## wurtzite CuH, +1% isotropic strain within the (10-10) plane
DFT-PBEsol results
average volume per atom: 7.9 Å3/atom
observed: unstrained CuH (P63mc): volume = 8.36 Å³/atom (diffraction)

## MoWS2Se2, ultrathin sheet
r2SCAN+D3(BJ)-ATM+SOC results
calculated energy gap: 1.55 eV

## cubic SnAuAg2 [F-43m, cubic]
MACE-MPA-0 (machine-learned potential) results
elastic tensor component C11: 66.31 GPa
elastic tensor component C12: 76.37 GPa
elastic tensor component C44: 26.54 GPa

## Ti4CrAlN2 [P-6m2], +0.5% uniaxial strain along [0001]
MACE-MPA-0 (machine-learned potential) results
E_strained − E_unstrained: 0.249 meV/atom
stress along the uniaxial loading direction (positive for tension): 1.236 GPa

## trigonal PtTe2 [P-3m1, trigonal], -2% isotropic strain within the (10-10) plane
rev-vdW-DF2 results
average volume per atom: 25.3 Å3/atom
observed: unstrained PtTe2 (P-3m1): volume = 24.43 Å³/atom (diffraction)

## trigonal GePb7C7Sn [P3m1, trigonal]
MACE-MPA-0 (machine-learned potential) results
remark: without LO-TO splitting
highest phonon wavenumber at q = 0 (without LO–TO splitting): 450 cm⁻¹

## monoclinic Mg4Pb4S7Se [Cm, monoclinic], +0.5% isotropic strain within the (100) plane
WC results
mh* (harmonic average over directions): 0.385 m_0

## tetragonal ZnLaNO [P4/nmm, tetragonal]
SevenNet-0+D3(BJ) (machine-learned potential) results
remark: doubtful: the cell is unstable against strain in DFT
elastic tensor component C44: 0.70 GPa
Poisson's ratio νH in the Hill approximation: 0.404